Calculated properties

[HSE06] NiAu3 (P4/mmm): mean atomic volume = 16 Å3/atom
[MACE-MPA-0 (machine-learned potential)] Ta5Pd2 (I4/mmm), +0.8% biaxial strain in the (001) plane: mean atomic volume = 17 Å3/atom
[AM05] Al4Pt2Co (R-3m, no. 166): mean atomic volume = 14 Å3/atom
[PET-OMat-S (machine-learned potential)] L12 Ir3Hf: mean atomic volume = 16 Å3/atom; vs experimental value: volume 15.13 Å³/atom (diffraction)
[PET-OMAD-S (machine-learned potential)] CaC2-III (C2/m, no. 12): mean atomic volume = 16 Å3/atom; vs experimental value: CaC2 (P-1): volume 16.32 Å³/atom (diffraction)
[LDA] K2Na2OSe (P4mm), +0.8% biaxial strain in the (100) plane: mean atomic volume = 21 Å3/atom
[PBEsol] InLaO3 (P6_3/mmc, no. 194), +2.4% equibiaxial strain in (0001): mean atomic volume = 16 Å3/atom; vs experimental value: unstrained InLaO3 (Pnma): volume 13.97 Å³/atom (295 K, diffraction)
[GFN1-xTB (tight binding)] ordered Ge0.5Si3.5C (R3m, no. 160), -1% equibiaxial strain in (0001): mean atomic volume = 18 Å3/atom
[LDA] Tl2KBr3 (Immm, no. 71): mean atomic volume = 33 Å3/atom
[HSE12] RhTiBaP2 (F222, no. 22): mean atomic volume = 20 Å3/atom
[HSE06+D3(BJ)] ZrTe2 (R-3m, no. 166), -0.5% equibiaxial strain in (0001): mean atomic volume = 29 Å3/atom
[SOGGA11] GaAuMg2Sr (I4mm, no. 107): mean atomic volume = 26 Å3/atom
[PBEsol] Co4Zn (I4/m), at 12 GPa: mean atomic volume = 10 Å3/atom
[PBEsol0] Pt3Zr3Ge2C (I-4m2, no. 119): mean atomic volume = 18 Å3/atom
[r2SCAN] PbNb3 (Cmcm, no. 63): mean atomic volume = 19 Å3/atom; vs experimental value: PbNb3 (Pm-3n): volume 18.30 Å³/atom (diffraction)
[PBEsol] Be3Mg3Se4Te2 (P3m1, no. 156): mean atomic volume = 23 Å3/atom
[PET-OMat-S (machine-learned potential)] Mg3BN3 (P6_3/mmc, no. 194), under uniaxial strain of -1.5% in the [1-100] direction: mean atomic volume = 13 Å3/atom; vs experimental value: unstrained Mg3BN3 (P63/mmc): volume 12.46 Å³/atom (diffraction)
[vdW-DF-cx] RuK2O2Cl4 (I4/mmm, no. 139): mean atomic volume = 23 Å3/atom
[r2SCAN+D3(BJ)] VSc3O4Br4 (Fmm2, no. 42): mean atomic volume = 20 Å3/atom
[mBEEF] In3Sc (I4/mmm, no. 139): mean atomic volume = 23 Å3/atom; vs experimental value: In3Sc (Pm-3m): volume 22.18 Å³/atom (diffraction)
[r2SCAN] BaCaV2Ni2Sb4 (C222): mean atomic volume = 24 Å3/atom
[HISS] Sn2Rh (Fm-3m, no. 225): mean atomic volume = 21 Å3/atom; vs experimental value: Sn2Rh (I4/mcm): volume 19.37 Å³/atom (diffraction)
[SevenNet-0 (machine-learned potential)] NbTiO4 (Cmmm, no. 65): mean atomic volume = 11 Å3/atom
[PBEsol] PdTa (P4/nmm, no. 129), -1.5% equibiaxial strain in (001): mean atomic volume = 16 Å3/atom
[r2SCAN+D3(BJ)] 2H-SnS2, -0.8% equibiaxial strain in (10-10): mean atomic volume = 23 Å3/atom
[PBEsol] CdAg2Zn (C2/m): mean atomic volume = 17 Å3/atom
[r2SCAN+rVV10] Al3GaBP5 (R3m, no. 160), +1% equibiaxial strain in (0001): mean atomic volume = 19 Å3/atom
[r2SCAN+D3(BJ)] Y3MgO (Pmmm, no. 47): mean atomic volume = 23 Å3/atom
[HSE06] ZnMgSi (F-43m, no. 216): mean atomic volume = 19 Å3/atom
[PBEsol+D3] AlCuMg2Se4 (I-42m, no. 121), +3% equibiaxial strain in (100): mean atomic volume = 24 Å3/atom
[PET-OMAD-S (machine-learned potential)] ordered TaSi0.5Ge0.5 (P2/m, no. 10): mean atomic volume = 16 Å3/atom
[r2SCAN+D3(BJ)] K3ZnF6 (P-1), +3% biaxial strain in the (001) plane: mean atomic volume = 16 Å3/atom